{"compound": "PbCuF₄", "space_group": "No. 127", "method": "r2SCAN+rVV10", "volume [Å³/atom]": 14.4}
{"compound": "FeCoSi", "space_group": "No. 71", "method": "r2SCAN", "volume [Å³/atom]": 10.7}
{"compound": "Ti₂Nb₇Ga", "space_group": "No. 123", "method": "PBE", "volume [Å³/atom]": 17.6}
{"compound": "RbMgCl3", "space_group": "P63/mmc", "method": "r2SCAN+rVV10", "volume [Å³/atom]": 25.2}
{"compound": "Lu₂B₃", "space_group": "No. 63", "method": "r2SCAN", "volume [Å³/atom]": 12.9}
{"compound": "CdZnV2O6", "space_group": "P-1", "method": "r2SCAN", "volume [Å³/atom]": 12.6}
{"compound": "Hg₂WMoF₆", "space_group": "No. 225", "method": "PBE", "volume [Å³/atom]": 15.5}
{"compound": "NiFeO(PO4)", "space_group": "Pnma", "lab value": "volume 10.75 Å³/atom (diffraction)", "method": "r2SCAN+U", "volume [Å³/atom]": 10.8}
{"compound": "La₃Eu₂Pb₃", "space_group": "No. 193", "method": "r2SCAN", "volume [Å³/atom]": 35.5}
{"compound": "rock-salt EuSe", "lab value": "volume 29.66 Å³/atom (diffraction)", "method": "HSE06", "volume [Å³/atom]": 30.0}
{"compound": "Bi₂MgSe₂S₂", "space_group": "No. 166", "method": "HSE06+D3", "volume [Å³/atom]": 23.7}
{"compound": "Tl₂Pb₂Te₃", "space_group": "No. 199", "method": "r2SCAN+rVV10", "volume [Å³/atom]": 33.6}